First-principles data

Compound; Space group; Case; Functional; Bulk modulus B0 [GPa]; experimental value
La2Pt2O7; Fd-3m; -; r²SCAN; 192; -
Nb14 S5; Pnma; -; r²SCAN; 196; -
Ni1 Sn1; P6_3/mmc; -; r²SCAN; 126; -
La2Pd3P4; P-4m2; -; r²SCAN; 116; -
B4 Mo3 Ti1; Amm2; -; r²SCAN; 301; -
In1 La1 Rh1; P-62m; -; GGA-PBEsol; 96; -
Ca2 Ge2 O10 Sn1 Ti1; P-1; -; r²SCAN; 115; -
H4 Na2 Pd1; I4/mmm; -; r²SCAN; 24; -
Al1 Cs1 O2; Fd-3m; -; r²SCAN; 103; -
Mn3Ge2; R-3m; -; r²SCAN; 73; -
Ag2 Be1 Se4 Si1; I-4; -; r²SCAN; 62; -
CaGeO3 wollastonite; P-1; -; r²SCAN; 88; bulk modulus 82 GPa (wollastonite)
F7 O5 V4; P1; -; r²SCAN+U; 34; -
V4 Zn5; I4/mmm; -; r²SCAN; 113; -
Mn3 Ni1; P6_3/mmc; -; r²SCAN; 113; -
Mn5 O24 P6 Ti1; P2_1; -; r²SCAN+U; 49; -
Al1 F4 Rb1; P4/mbm; -; r²SCAN; 52; -
spinel ZnMn2O4; -; -; r²SCAN+U; 157; bulk modulus 197 GPa (powder, high-pressure X-ray diffraction)
Hg2 S3 Zn1; Cmc2_1; -; r²SCAN; 64; -
NiMn2S4; Fd-3m; -; r²SCAN; 77; -
Br1 N1 Sr2; R-3m; -; r²SCAN; 50; -
As4 Co1 Fe1; P2/m; -; r²SCAN; 135; -
L12 PdCu3; -; -; r²SCAN; 169; -
Ca7 N2 Sb3; I4/mmm; -; r²SCAN+rVV10; 57; -
LiSbTeO6; P-31c; -; r²SCAN; 73; -
La1 O3 V1; Pnma; -; r²SCAN; 180; -
CaF2-type PtAl2; -; -; r²SCAN; 143; -
ordered ZrSe1.5S1.5; Pm; -; r²SCAN+rVV10; 40; -
Ga2 Mn1; P4/mmm; -; r²SCAN; 78; -
Hg1 Mg1 S1 Se1; R3m; -; r²SCAN+rVV10; 55; -
NiAs-type TiSb; P6_3/mmc; spin-paired calculation; r²SCAN; 97; -
As2 K2 Si1; Ibam; -; r²SCAN+rVV10; 26; -